Computed values

optB88-vdW run on Al2AsSb (R3m, rhombohedral) finished: volume = 27 Å³ per atom
PBE run on LiF (Fm-3m, cubic), P = 10 GPa finished: volume = 8 Å³ per atom [expt.: LiF (Fm-3m) at ambient pressure: volume 8.17 Å³/atom (diffraction)]
GFN1-xTB (tight binding) run on SnPb4Se5 (I4/mmm, tetragonal) finished: volume = 25 Å³ per atom
LDA run on SnSiC2 (P-4m2), +0.5% biaxial strain in the (100) plane finished: volume = 13 Å³ per atom
PBEsol run on CSi2 (P3m1) finished: volume = 13 Å³ per atom
PET-OMat-S (machine-learned potential) run on hcp Tm finished: volume = 30 Å³ per atom [expt.: volume 30.27 Å³/atom (diffraction)]
PBE run on Ge5Sn3 (P3m1, trigonal), -3.6% [0001] uniaxial strain finished: volume = 28 Å³ per atom
PBE run on In2Sc3N5 (C2/m, monoclinic), -0.75% [001] uniaxial strain finished: volume = 12 Å³ per atom
PBEsol run on Al4AgNiCo2 (Pmmm, orthorhombic) finished: volume = 13 Å³ per atom
Stillinger-Weber (force field) run on Cd5S2Se2Te (I-4m2, tetragonal), -1.5% [001] uniaxial strain finished: volume = 27 Å³ per atom
PBEsol run on Sr2HfTaO6 (I4/m) finished: volume = 13 Å³ per atom
SCAN run on Ru4Ge3Si (R3, rhombohedral) finished: volume = 14 Å³ per atom
PBEsol run on Ti2ZrBa3O9 (Cmm2, orthorhombic) finished: volume = 14 Å³ per atom
PBE run on NiPt3Ti4Si8 (Pm, monoclinic), +1% [001] uniaxial strain finished: volume = 15 Å³ per atom
PBE run on SnPtCuAg (F-43m, cubic) finished: volume = 17 Å³ per atom
rigid-ion Morse (force field) run on TiZrBa2O6 (Pmm2, orthorhombic), (001) in-plane biaxial strain of +1% (remark: doubtful) finished: volume = 14 Å³ per atom
GFN1-xTB (tight binding) run on SnSi3Ge4 (Pmm2, orthorhombic), (001) in-plane biaxial strain of -1% finished: volume = 24 Å³ per atom
PBEsol run on In5P2Sb3 (Imm2) finished: volume = 31 Å³ per atom
SevenNet-l3i5 (machine-learned potential) run on β-LiAl (Fd-3m), +0.75% biaxial strain in the (001) plane finished: volume = 16 Å³ per atom
PET-MAD-S 1.6+D3(BJ) (machine-learned potential) run on Al2SeS (P-6m2, hexagonal), (0001) in-plane biaxial strain of +4.5% finished: volume = 25 Å³ per atom
MACE-MPA-0 (machine-learned potential) run on cubic GeSe finished: volume = 23 Å³ per atom [expt.: GeSe (Pnma): volume 22.57 Å³/atom (diffraction)]
PBE run on NiFe (C2/m), -3% uniaxial strain along [010] finished: volume = 11 Å³ per atom [expt.: unstrained NiFe (P4/mmm): volume 11.49 Å³/atom (diffraction)]
LDA run on Sn6SSe2Te3 (C2/m) finished: volume = 28 Å³ per atom
MACE-MPA-0+D3(BJ) (machine-learned potential) run on AlGa2YO6 (R3, rhombohedral) finished: volume = 10 Å³ per atom
PBEsol run on MoWSi4 (C2/m, monoclinic) finished: volume = 13 Å³ per atom
MACE-MPA-0 (machine-learned potential) run on Cu3Te2Se (P-6m2) finished: volume = 24 Å³ per atom
GFN1-xTB (tight binding) run on 2H-SiC finished: volume = 11 Å³ per atom [expt.: volume 10.34 Å³/atom (diffraction)]
PBEsol run on PbAuO2 (P6_3/mmc, hexagonal), +1.6% [0001] uniaxial strain finished: volume = 18 Å³ per atom
GFN1-xTB (tight binding) run on Bi2Se (P-3m1, trigonal), (10-10) in-plane biaxial strain of +1% (remark: doubtful: the cells may differ in a second way, such as a distortion that only some of them made, so their differences needn't come from the stated change) finished: volume = 29 Å³ per atom
PBEsol run on monoclinic InGaO3 (C2/m), +1.6% biaxial strain in the (001) plane finished: volume = 13 Å³ per atom [expt.: unstrained InGaO3 (P63/mmc): volume 11.42 Å³/atom (diffraction)]
PBEsol run on MoW3O12 (Pmm2, orthorhombic), +3% [001] uniaxial strain finished: volume = 14 Å³ per atom
PBEsol run on Ga2AlN3 (Immm), -1% uniaxial strain along [001] finished: volume = 9 Å³ per atom